First-principles data

Crystal  Symmetry  Case  Functional  Remark  Formation energy [eV/atom]  measured
Hf3Nb5C5N3  Amm2  -  PET-MAD-S 1.6 (machine-learned potential)  -  -1.13  -
GeGa2Te4  R3m  freestanding sheet, 1 layer  rev-vdW-DF2  -  -0.13  -
Ge18SnSi  Cm  -  DFT (LDA)  -  0.02  -
Bi2InSbTe6  Pm  freestanding sheet, 1 layer  PBE+D3  -  -0.16  -
B2 nickel monoaluminide  -  -  SevenNet-0 (machine-learned potential)  -  -0.67  formation enthalpy = -133 kJ/mol, or -0.687 eV per atom (give or take 0.018, at room temperature, by solution calorimetry)
YInSi2O7  C2  -  DFT-PBE  -  -2.75  -
ReSTe  R3m  -  PBE+D3(BJ)  -  -0.10  -
Hf3S5Se  Cm  -  rVV10  doubtful: it includes the strain energy of another functional's geometry  -1.62  -